Calculated properties

| crystal | symmetry | case | method | remark | result | expt. |
|---|---|---|---|---|---|---|
| Sb4Sc5Te (001) | I4/m, tetragonal | - | DFT (r2SCAN) | - | E_ad (intact H2, r2SCAN) -0.20 eV | - |
| 9R-BaMnO3 | R-3m | (10-11) surface | r2SCAN+U | - | E_ads (H2O, metal/metalloid ion site) -1.02 eV | - |
| NbSb7F40 | P-1 | - | rev-vdW-DF2 | - | formation energy -2.33 eV/atom | - |
| Co4MnS8 (42-3) | C2/m, monoclinic | - | DFT (r2SCAN) | - | surface formation energy 0.60 J/m2 | - |
| PbSb2O6-type CaO6Sb2 | P-31m, trigonal | - | r2SCAN+U, scaled to measurement | - | E_em(Mn²⁺) from r²SCAN+U 2.45 eV | - |
| G-phase Co16Sc6Si7 (110) | - | - | DFT (r2SCAN) | - | surface formation energy 2.14 J/m2 | - |
| wolframite InNbO4 | - | - | DFT (r2SCAN) | - | elongation of the crystal's equilibrium form 1.27; flatness of the equilibrium crystal habit 1.15; dominant facet family's share of the equilibrium crystal shape (ECS) area 36 %; mean surface energy of the equilibrium morphology 1.08 J/m2; formation energy of a 5-nanometer particle -2.402 eV/atom; sphericity (Wulff construction) 0.90 | - |
| Nb8Ta | I4/mmm, tetragonal | dilute Ag solute | DFT (r2SCAN) | - | solution energy of Ag 0.55 eV; solution energy of Ag referenced to its chemical potential at saturation 0.55 eV; relaxation volume of the Ag solute -1.4 Å3 | - |
| Li16Tl15Zn16NiS32 | P1 | - | r2SCANh | - | formation energy -0.95 eV/atom | - |
| FSb3Si3Zr10 | P-62m, hexagonal | treated as non-magnetic | DFT (r2SCAN) | - | ρ 6.65 g/cm³; crystal binding energy relative to isolated atoms 5.60 eV/atom; DOS at the Fermi level 0.692 per eV per atom | - |
| ScInSe2 | R-3m | As on Se's site | the study of a defect (r2SCAN+rVV10, against HSE06's band edges) | - | E_form (mid-gap Fermi level, growth conditions favoring the defect) 0.18 eV | - |
| Fe6Ge6Sc | P6/mmm, hexagonal | - | DFT (r2SCAN) | - | volume per atom 13.8 Å3/atom | volume 13.66 Å³/atom (diffraction) |
| GeHgTe | P3m1, trigonal | - | r2SCAN+rVV10 | - | shear modulus 13 GPa; tensile modulus 34 GPa | - |
| Cs12Hg11PbSb12Se36 (010) | Cm, monoclinic | - | DFT (r2SCAN) | - | surface formation energy 0.19 J/m2 | - |
| AsCdK | P4/nmm, tetragonal | temperature: 300 | Boltzmann equation in r2SCAN+rVV10 | - | lattice thermal conductivity (κ_xx + κ_yy + κ_zz)/3 at 300 K (r2SCAN, BTE) 2.08 W m⁻¹ K⁻¹; 300 K lattice thermal conductivity (LTC) in the lowest-κ direction from r2SCAN Boltzmann transport calculations 1.31 W m⁻¹ K⁻¹; ratio of largest to smallest principal lattice thermal conductivity at 300 K from the phonon Boltzmann equation at the r²SCAN level 1.88; mean relative phonon linewidth at 300 K (BTE, r2SCAN) 2.77 %; Wigner coherence term as a fraction of the total lattice thermal conductivity at 300 K (r2SCAN, Boltzmann transport) 4.34 % | - |
| In5PdPr (113) | P4/mmm, tetragonal | - | DFT (r2SCAN) | - | surface formation energy 0.78 J/m2 | - |
| Mn16O31S | Fmm2 | - | r2SCAN+U | - | formation energy -1.74 eV/atom | - |
| In2O6Te | P321, trigonal | - | the study of doping limits (r2SCAN, against HSE06's band edges) | - | n-type doping limit below the conduction band minimum -1.38 eV; p-type doping limit above the VBM 1.51 eV | - |
| AgBaInSn2 | I4mm, tetragonal | - | r2SCAN+rVV10 | - | total magnetic moment per atom 0.00 μB per atom | - |
| chalcopyrite MgSiP2 | I-42d | - | DFT (r2SCAN) | - | volume per atom 20.9 Å3/atom | volume 20.65 Å³/atom (diffraction) |
| Zr8C3O2 | C2/m | (10-1) surface | DFT (r2SCAN) | - | surface formation energy 1.78 J/m2 | - |
| CrO7P2Zn | P-1, triclinic | - | r2SCAN+U | - | volume per atom 11.1 Å3/atom | - |
| Ag2MgS4Si (001) | I-42m, tetragonal | - | r2SCAN+rVV10 | - | surface formation energy 0.53 J/m2 | - |
| In2S8Zn5 | C2, monoclinic | - | DFT (r2SCAN) | - | total magnetic moment per atom 0.00 μB per atom | - |
| V6CoNi | Pm-3 | (210) surface, no spin | DFT (r2SCAN) | - | surface formation energy 3.13 J/m2 | - |
| Au3La3Sb4 | I-43d, cubic | - | r2SCAN+rVV10 | - | volume per atom 26.3 Å3/atom | - |
| Al3Zr5 (112) | I4/mcm, tetragonal | - | DFT (r2SCAN) | - | surface formation energy 1.87 J/m2 | - |
| Ag2CuPS4 | I-4, tetragonal | - | hybrid DFT (HSE06) | - | theoretical smallest direct gap 2.52 eV; ρ 4.48 g/cm³; E_hull (compound itself excluded from the hull) 10 meV/atom | - |
| Li3Pt2Y (20-1) | C2/m, monoclinic | - | DFT (r2SCAN) | - | work function 2.66 eV | - |
| Ag3PTe4 (110) | Pmn21, orthorhombic | - | DFT (r2SCAN) | on (110), next to Te | r2SCAN H2(g) dissociative chemisorption barrier 1.431 eV; adsorption energy ΔE_ads of H2 dissociated into neighboring fragments, calculated with r2SCAN 1.35 eV; TS energy for H2 bond scission calculated with the r2SCAN meta-GGA 1.43 eV | - |
| AgAl2Y | R-3m, rhombohedral | - | DFT (r2SCAN) | - | volume per atom 19.5 Å3/atom | - |
| Cs12Hg12InSb11Se36 | Cm | - | HSEsol | - | volume per atom 31.7 Å3/atom | - |